Computed values

InGa3N3Sb (space group P3m1), -1.6% biaxial strain in the (0001) plane
functional: rVV10
volume: 16.2 Å³ per atom

TaC (tantalum monocarbide) (space group P3m1), at p = 6 GPa
functional: PET-MAD-S 1.6 (machine-learned potential)
volume: 13.6 Å³ per atom
measured: TaC (Fm-3m) at ambient pressure: volume 11.04 Å³/atom (diffraction)

trigonal selenium, uniaxial strain ε = -0.8% along [11-20]
functional: PBE+D3(BJ)
volume: 24.3 Å³ per atom
measured: unstrained Se (P3121): volume 27.26 Å³/atom (diffraction)

bcc lithium metal, initial structure: BCC
functional: PW91
volume: 20.4 Å³ per atom
measured: volume 21.05 Å³/atom (20 K, diffraction)

GeSb2S4 (space group R3m)
functional: LDA
volume: 21.9 Å³ per atom

GaAs (space group P63/mmc)
functional: PET-MAD-S 1.6 (machine-learned potential)
volume: 19.2 Å³ per atom
measured: GaAs (F-43m): volume 22.59 Å³/atom (diffraction)

CuFeSeTe (space group Pmm2), +0.8% biaxial strain in the (001) plane
functional: rev-vdW-DF2
volume: 21.7 Å³ per atom

Pb3ZrTi2O9 (space group Pm), +1.5% biaxial strain in the (001) plane
functional: PBEsol
volume: 13.4 Å³ per atom

CoNi7Al8 (space group Pmmm)
functional: EAM (force field)
volume: 11.4 Å³ per atom

PtNi3SiGe3 (space group Pm), -2% (001) biaxial strain
functional: MACE-MPA-0 (machine-learned potential)
volume: 13.9 Å³ per atom

ordered Sn0.25Si0.75 (space group R3m), uniaxial strain ε = +3% along [0001]
functional: GFN1-xTB (tight binding)
volume: 24.4 Å³ per atom

PbCdSeTe (space group R3m)
functional: PBEsol
volume: 27.6 Å³ per atom